DFT results

When the InCa2N(0 0 1) surface in Cmcm, no. 63 (t_film = 10.0 Å) is calculated with r2SCAN, the work function is 3.31 eV.

When a two-dimensional (2D) nanosheet of 1T-titanium diselenide (4-layer stack) is calculated with LDA, the work function is 5.62 eV.

When a (010)-oriented film of Zn3MgO4 (~8 Å thick ({110} of the parent tetragonal lattice), outermost Zn replaced by Cd) is calculated with LDA, the work function is 5.96 eV.

We ran PBE on the MoWGe2Si2(1 1 0) surface in P4mm, no. 99 (t_film = 4.6 Å) and found that its work function is 4.53 eV.

When the (100) surface of TiPtSi2 in Pmn21 (4.0 Å film) is calculated with LDA, the work function is 4.74 eV.

When chlorine on the carbon site (Cl_C) in a sheet of YCI (12.5% Cl substitution) is calculated with PBEsol, the work function is 4.55 eV.

We ran PBEsol on the FeSi-type ruthenium monosilicide(0 0 1) surface (t_film = 11.7 Å) and found that its work function is 4.72 eV.

In experiments on NbC (Fm-3m), the work function is 3.8 eV. We ran PBE on the (001) surface of rock-salt NbC in Fm-3m (6.7 Å film) and found that its work function is 3.49 eV.

As measured, TaC (Fm-3m) has a work function of 4.38 eV. When the (110) surface of rock-salt TaC in Fm-3m (11.0 Å film) is calculated with vdW-DF-C09, the work function is 3.99 eV.

We ran PBE+D3 on tin on the bismuth site (Sn_Bi) in a sheet of BiSbSeTe2 (1 in every 4 substituted) and found that its work function is 4.83 eV.

When a (010)-oriented film of MoW (slab thickness ca. 9 Å, Miller indices {110} in the underlying cubic lattice, Ta substitution at the outermost Mo positions) is calculated with PBEsol, the work function is 4.86 eV.

When the (001) surface of NiAl2 in Immm (16.0 Å film) is calculated with LDA, the work function is 4.16 eV.

As measured, Ag (fcc, Fm-3m) has a work function of 4.3 eV. We ran PBEsol on the hcp elemental silver(10-10) surface (t_film = 12.3 Å) and found that its work function is 4.53 eV.

We ran r2SCAN on the Os2LaSi2(1 0 0) surface in I4/mmm, no. 139 (t_film = 8.4 Å) and found that its work function is 4.25 eV.

When a two-dimensional (2D) nanosheet of nickel thiophosphate (NiPS3) in C2/m, no. 12 (2-layer stack) is calculated with PBE+D3(BJ) (remark: not the ground state), the work function is 5.23 eV.

When the AlInAsSb(11-20) surface in R3m, no. 160 (t_film = 7.9 Å) is calculated with PBE, the work function is 3.85 eV.

When the CoFeSi4(11-20) surface in R-3m, no. 166 (t_film = 7.5 Å) is calculated with PBE (remark: doubtful), the work function is 4.64 eV.

We ran LDA on a two-dimensional (2D) nanosheet of Pt2STe in R3m, no. 160 (1-layer) (remark: doubtful) and found that its work function is 4.79 eV.

When the MoTiC(1 0 0) surface in I-4m2, no. 119 (t_film = 6.3 Å) is calculated with LDA, the work function is 4.28 eV.

When the Pb3Ba(0001) surface in R-3m, no. 166 (t_film = 5.7 Å) is calculated with r2SCAN, the work function is 2.56 eV.

We ran LDA on the Nb2TaC3(0 0 1) surface in I4/mmm, no. 139 (t_film = 13.4 Å) and found that its work function is 4.02 eV.

We ran PBE on a sheet of W2MoReS8 and found that its work function is 4.02 eV.

When the C54 titanium digermanide(0 0 1) surface in Fddd, no. 70 (t_film = 6.5 Å) is calculated with LDA, the work function is 4.34 eV.

When the (110) surface of Mg2Pb in Fm-3m (14.7 Å film) is calculated with PBE (remark: doubtful), the work function is 3.62 eV.